{"formula": "NbScO4", "sg": "Cmc2_1", "case": "+2.4% biaxial strain in the (001) plane", "xc": "AM05", "volume [Å³ per atom]": 13.2}
{"formula": "1T-TiSe2", "case": "+2.4% uniaxial strain along [1-100]", "xc": "rVV10", "volume [Å³ per atom]": 22.7, "expt.": "unstrained TiSe2 (P-3m1): volume 21.60 Å³/atom (diffraction)"}
{"formula": "ZnSiO3", "sg": "P-1", "xc": "PBEsol", "volume [Å³ per atom]": 12.5, "expt.": "ZnSiO3 (C2/c): volume 11.05 Å³/atom (diffraction)"}
{"formula": "SnCdPb2Se4", "sg": "R3m", "xc": "SCAN+rVV10", "volume [Å³ per atom]": 26.8}
{"formula": "VWC2", "sg": "Pmm2", "xc": "HISS", "volume [Å³ per atom]": 9.6}
{"formula": "ZnNiY2", "sg": "Amm2", "xc": "MS-B86bl", "volume [Å³ per atom]": 22.0}
{"formula": "AlZn2PdY", "sg": "Imm2", "xc": "PBEsol", "volume [Å³ per atom]": 17.8}
{"formula": "CO2", "sg": "C2/c", "xc": "PET-OMAD-S+D3(BJ) (machine-learned potential)", "volume [Å³ per atom]": 16.1, "expt.": "CO2 (Pa-3): volume 14.82 Å³/atom (150 K, diffraction)"}
{"formula": "In5Si", "sg": "P2/m", "xc": "PET-OMat-S (machine-learned potential)", "volume [Å³ per atom]": 26.0}
{"formula": "BaSr2La4O9", "sg": "R3", "xc": "r2SCAN", "volume [Å³ per atom]": 18.9}
{"formula": "Pb5S2Se3", "sg": "I4/mmm", "case": "+1.5% biaxial strain in the (001) plane", "xc": "r2SCAN", "volume [Å³ per atom]": 29.1}
{"formula": "beta-BeO", "case": "+3% uniaxial strain along [100]", "xc": "PBEsol", "volume [Å³ per atom]": 7.2, "expt.": "unstrained BeO (P42/mnm): volume 6.97 Å³/atom (diffraction)"}
{"formula": "Pb3HgSe3Te", "sg": "R3m", "xc": "HSE06", "volume [Å³ per atom]": 32.4}
{"formula": "AgW", "sg": "P4/nmm", "xc": "MS1", "volume [Å³ per atom]": 16.5}
{"formula": "La2SSeH2", "sg": "P-3m1", "xc": "mBEEF", "volume [Å³ per atom]": 19.0}
{"formula": "MgLiCuSnS4", "sg": "I-4", "xc": "SevenNet-l3i5 (machine-learned potential)", "volume [Å³ per atom]": 21.8}
{"formula": "AlIn3As4", "sg": "P3m1", "case": "+0.75% biaxial strain in the (0001) plane", "xc": "PET-OMAD-S (machine-learned potential)", "volume [Å³ per atom]": 27.1}
{"formula": "Au3Ba", "sg": "R-3m", "xc": "PET-OMat-S (machine-learned potential)", "volume [Å³ per atom]": 27.0}
{"formula": "MoZnN2", "sg": "P6_3/mmc", "case": "-1.5% biaxial strain in the (10-10) plane", "xc": "LDA", "volume [Å³ per atom]": 9.3}
{"formula": "Rh6AlHf2Sc3", "sg": "Immm", "case": "-1.2% biaxial strain in the (010) plane", "xc": "PBEsol", "volume [Å³ per atom]": 15.9}
{"formula": "NaICl2", "sg": "R-3m", "xc": "HSE06", "volume [Å³ per atom]": 32.1}
{"formula": "hexagonal CdSe", "xc": "PBEsol", "volume [Å³ per atom]": 28.3, "expt.": "volume 28.05 Å³/atom (diffraction)"}
{"formula": "NiGe", "sg": "P213", "xc": "LDA", "volume [Å³ per atom]": 12.3, "expt.": "NiGe (Pnma): volume 13.40 Å³/atom (diffraction)"}
{"formula": "SnInTi6", "sg": "P-6m2", "xc": "PBEsol", "volume [Å³ per atom]": 17.4}
{"formula": "RhHgTlI6", "sg": "P312", "xc": "WC", "volume [Å³ per atom]": 37.8}
{"formula": "PtPbO4", "sg": "P2/m", "xc": "PBEsol", "volume [Å³ per atom]": 12.3}
{"formula": "CdHg4S5", "sg": "I-4m2", "xc": "LDA", "volume [Å³ per atom]": 24.7}
{"formula": "BaPt4Cd", "sg": "F-43m", "xc": "r2SCAN", "volume [Å³ per atom]": 19.6}
{"formula": "Al4Ru5IrMo2", "sg": "I4/mmm", "xc": "optPBE-vdW", "volume [Å³ per atom]": 14.1}
{"formula": "MoRb2Cl4Br2", "sg": "I4/mmm", "xc": "HSE06", "volume [Å³ per atom]": 31.7}
{"formula": "CdMgSeTe", "sg": "R3m", "case": "at 1 GPa", "xc": "WC", "volume [Å³ per atom]": 29.4}
{"formula": "ZnCd3Se3Te", "sg": "Cm", "case": "+0.75% uniaxial strain along [100]", "xc": "Stillinger-Weber (force field)", "volume [Å³ per atom]": 27.9}